Calculated properties

Task: estimate the r2SCAN+rVV10 result for ordered Mg0.5Hg0.5S [R3m, #160] (remark: without LO-TO splitting).
Answer: top optical phonon 365 cm⁻¹

Task: estimate the GGA-PBEsol result for LuTaO4 [P-4m2, #115] (at 5 GPa) (remark: without LO-TO splitting).
Answer: top optical phonon 682 cm⁻¹

Task: estimate the r²SCAN result for ordered Sc0.4In0.2Al0.4N [R-3m, #166] (+2% uniaxial strain along [0001]) (remark: without LO-TO splitting).
Answer: top optical phonon 724 cm⁻¹

Q: What does GGA-PBEsol give for TaWC2 [P4/mmm, #123] (-0.75% biaxial strain in the (001) plane) (remark: without LO-TO splitting)?
A: The top optical phonon is 628 cm⁻¹.

Q: What does PET-OMat-S (machine-learned potential) give for HfTa5C6 [P-3m1] (remark: without LO-TO splitting)?
A: The top optical phonon is 675 cm⁻¹.

Q: What does PET-OMat-S (machine-learned potential) give for rock-salt VC [Fm-3m] (+2% biaxial strain in the (001) plane) (remark: without LO-TO splitting)?
A: The top optical phonon is 579 cm⁻¹.

Task: estimate the PET-MAD-S 1.6 (machine-learned potential) result for Hg4PTe2Br [Pmm2] (remark: without LO-TO splitting).
Answer: top optical phonon 317 cm⁻¹

Q: What does PET-MAD-S 1.6 (machine-learned potential) give for Ga6PAs2Sb3 [Pm, #6] (remark: without LO-TO splitting)?
A: The top optical phonon is 334 cm⁻¹.

Task: estimate the PET-MAD-S 1.6 (machine-learned potential) result for Al6PAs2Sb3 [Pm] (remark: without LO-TO splitting).
Answer: top optical phonon 391 cm⁻¹

Task: estimate the MACE-MPA-0 (machine-learned potential) result for Al2ZrO5 [Cmcm, #63] (remark: without LO-TO splitting).
Answer: top optical phonon 816 cm⁻¹

Task: estimate the MACE-MPA-0 (machine-learned potential) result for CaPt3O6 [Cmmm] (remark: without LO-TO splitting).
Answer: top optical phonon 578 cm⁻¹

Task: estimate the GGA-PBEsol result for ordered Ti0.5Hf0.5O2 [Cmmm, #65] (remark: without LO-TO splitting).
Answer: top optical phonon 800 cm⁻¹

Task: estimate the GGA-PBE result for ordered ZnHf0.5Zr0.5O3 [P4/mmm, #123] (remark: without LO-TO splitting).
Answer: top optical phonon 780 cm⁻¹

Task: estimate the EAM (force field) result for hcp Ag [P63/mmc, #194] (+1.2% biaxial strain in the (10-10) plane) (remark: without LO-TO splitting).
Answer: top optical phonon 161 cm⁻¹

Task: estimate the PBE+D3(BJ) result for CuAsPCl [P3m1, #156] (on the lattice of CuSbPCl) (remark: without LO-TO splitting).
Answer: top optical phonon 324 cm⁻¹

Q: What does GGA-PBEsol give for a freestanding sheet of MoReS4 (+0.5% uniaxial strain along a shortest lattice vector) (remark: without LO-TO splitting)?
A: The top optical phonon is 413 cm⁻¹.

Task: estimate the MACE-MPA-0 (machine-learned potential) result for RuPt2NiSi4 [Pm, #6] (remark: without LO-TO splitting).
Answer: top optical phonon 404 cm⁻¹

Task: estimate the GGA-PBEsol result for zinc-blende ZnS [F-43m, #216] (-1.5% biaxial strain in the (110) plane) (remark: without LO-TO splitting).
Answer: top optical phonon 291 cm⁻¹
In the lab, unstrained ZnS (F-43m) shows a highest zone-centre phonon of 277.5 cm⁻¹ (16 K, Raman scattering).

Task: estimate the GGA-PBE result for ordered Si0.5Ge0.5 [Pmma, #51] (+0.5% biaxial strain in the (001) plane) (remark: without LO-TO splitting).
Answer: top optical phonon 463 cm⁻¹
When Si0.5Ge0.5 (diamond-type random alloy, Fd-3m) is measured, the highest zone-centre phonon is 490 cm⁻¹ (film, 300 K, Raman scattering).

Q: What does GGA-PBE give for LaLuO3 [P3m1, #156] (remark: without LO-TO splitting)?
A: The top optical phonon is 512 cm⁻¹.

Q: What does PET-OMat-S (machine-learned potential) give for Cs3SbAsCl9 [P3m1, #156] (remark: without LO-TO splitting)?
A: The top optical phonon is 307 cm⁻¹.

Task: estimate the GGA-PBE result for Sr2SiCO6 [R32, #155] (+2% biaxial strain in the (0001) plane) (remark: without LO-TO splitting).
Answer: top optical phonon 1336 cm⁻¹

Q: What does PBE+D3(BJ) give for CuAu-ordered In0.5Ga0.5P (remark: without LO-TO splitting)?
A: The top optical phonon is 339 cm⁻¹.
In the lab, In0.5Ga0.5P (alloy, F-43m) shows a highest zone-centre phonon of 372 cm⁻¹ (infrared transmission).

Q: What does LDA give for GaAlAsSb [I212121] (remark: without LO-TO splitting)?
A: The top optical phonon is 358 cm⁻¹.